DFT results

Ta2NbCo2Mo4 (No. 12); MACE-MPA-0 (machine-learned potential); bulk elastic modulus 216 GPa
Zr2PdNi3Al2 (No. 156), Sn at the Al position (next to 3 Ni and 3 Pd), 1/8 substitution; r²SCAN; D(E) averaged from about 0.4 eV below to about 0.4 eV above EF 0.565 states/eV per atom
delta-Pd2Al3 (P-3m1), Li substituting for Pd, 1 in 18; HSE06; D(E) averaged from about 0.4 eV below to about 0.4 eV above EF 0.209 states/eV per atom
Sr2MgIn2 (No. 127), Sn at the In position, 1/12 substitution; r2SCAN+D3(BJ)+SOC (remark: doubtful: it includes the strain energy of another functional's geometry); substitution energy -0.6 eV
MgCdHg2Te4 (No. 160), (11-20) facet, 4.6-Å-thick slab; HSE06; E_surf 0.2 J m-2
KBaHgSb (No. 216); r2SCAN+rVV10; reciprocal of the direction-averaged inverse hole effective mass 0.388 mₑ
NbAlC (No. 129), neutral Nb vacancy, 48-atom host supercell; r²SCAN; avg. 1NN radial relaxation around the defect (+ outward, − inward) 0.024 Å; largest displacement of a host atom 0.162 Å
ScTiNi2 (No. 123), Pt at the Ni position, Pt doping level: 25%; LDA; D(E) averaged from about 0.4 eV below to about 0.4 eV above EF 0.954 states/eV per atom
CaMg2P2O8 (No. 147), (10-11) facet, 3.8-Å-thick slab; PBEsol; EA 2.6 eV
TiTa2AlC2 (No. 194), neutral Ta vacancy, 48-site supercell, all Δμ = 0 relative to the elemental phases; HSE06 (remark: doubtful: it includes the strain energy of another functional's geometry); formation energy E_f 4.6 eV
Zr3TiPt4Pd8 (No. 139); PBEsol (remark: doubtful: the average over energy may be far from the value at the Fermi level itself, and can even change the other way); D(E) averaged from about 0.4 eV below to about 0.4 eV above EF 0.509 states/eV per atom
Ti2AlSn (No. 123), neutral C interstitial, 32-site supercell, all Δμ = 0 relative to the elemental phases; vdW-DF-cx (remark: doubtful: it includes the strain energy of another functional's geometry); formation energy E_f -0.7 eV
TaWMo2, (010) film, about 9 Å thick (on the ordered crystal's own axes), with Nb for the outermost Mo; LDA; calculated energy gap 0.0 eV
La2MoO6 (No. 142); B3PW91; calculated maximum gap around the Fermi energy 4.331 eV; calculated energy gap between occupied and unoccupied states 4.331 eV [measured: optical gap 3.65 eV (at an unstated temperature, by reflection spectroscopy, on a powder)]
Ag3TeS3 (No. 11), neutral Te antisite on the Ag site (5-fold site), 28-atom host supercell; mBEEF; D(E) averaged from about 0.4 eV below to about 0.4 eV above EF 0.329 states/eV per atom
Sc4Rh3Cu (No. 123), (110) facet, 6.7-Å-thick slab; HSE06; work function 3.9 eV
Mn3Ga4 (No. 166), (0001) facet, 13.0-Å-thick slab; HISS; D(E) averaged from about 0.2 eV below to about 0.2 eV above EF 0.269 states/eV per atom; spin polarisation of the electronic states near the Fermi level -5.54 %; largest local magnetic moment (spin contribution) 4.058 μB
ZnInNO (No. 26), (010) facet, 17.4-Å-thick slab; HSE06; mean nearest-neighbour (NN) spacing 1.997 Å; slab thickness d between the centres of the outermost atoms 15.95 Å; shortest interatomic distance 1.861 Å
Ba2SrIn (No. 82); r²SCAN (remark: doubtful: it includes the strain energy of another functional's geometry); enthalpy of formation -0.3 eV/atom
La5SnGe2 (No. 69), neutral Ge vacancy, 32-atom host supercell; HISS; D(E) averaged from about 0.4 eV below to about 0.4 eV above EF 0.915 states/eV per atom
BaPdAgSb2 (No. 67), Bi at the Sb position (4-fold site), 1/12 substitution; r²SCAN; substitution energy 0.3 eV
SrRuOsO6 (No. 149), N at the O position, N doping level: 5.56%; r²SCAN (remark: doubtful); a-axis length 5.264 Å; c lattice constant 5.223 Å; average distance from the impurity site to the 2 nearest atoms 1.834 Å; atomic volume change ΔΩ/Ω0 0.064 %
LiCa2Y3S6 (C2/m); r2SCAN+SOC; enthalpy of formation -2.3 eV/atom
Mg2Y3ScPd6 (I4mm); MACE-MPA-0 (machine-learned potential); isotropic shear modulus μ (Hill approximation) 32.04 GPa; VRH-averaged elastic modulus E 85.67 GPa; highest phonon frequency at q = 0 for the cell used in the calculation 259.9 1/cm; mixing enthalpy with respect to P4/mmm MgSc2Pd3 and P4/mmm MgY2Pd3 9.038 meV atom⁻¹; polycrystalline Poisson's ratio ν (Hill average) 0.337; polycrystalline longitudinal elastic wave velocity vl 4.278 km s⁻¹
HgPbO3 (No. 148); HSE06; calculated energy gap between occupied and unoccupied states 0.087 eV
SrZn2 (P6/mmm), (10-11) surface, 14.2 Å film; r2SCAN+SOC; work function 2.6 eV
Ti2MoAu (No. 225), (110) facet, 8.9-Å-thick slab; HSE06; work function 4.6 eV
TaW3S8 (Imm2), As substituting for S (site 4 of 4), 1 in 16; rMS-RPBEl (remark: doubtful: it includes the strain energy of another functional's geometry); substitution energy 1.8 eV
ScNiSn, (100) film, thickness ≈ 10 Å; BEEF-vdW; D(E) averaged from about 0.2 eV below to about 0.2 eV above EF 0.625 states/eV per atom
monazite-type BiPO4 (P21/c), Mo substituting for P, 1 in 4; HSE06 (remark: doubtful: the cell isn't fully relaxed); substitution energy 2.7 eV
Mg3Rh2Zn4 (C2/m), (100) surface, 8.3 Å film; PET-OMat-S (machine-learned potential); E_surf 1.3 J m-2
Ti2Sn (No. 139), (001) facet, 13.5-Å-thick slab; HSE06; D(E) averaged from about 0.2 eV below to about 0.2 eV above EF 0.734 states/eV per atom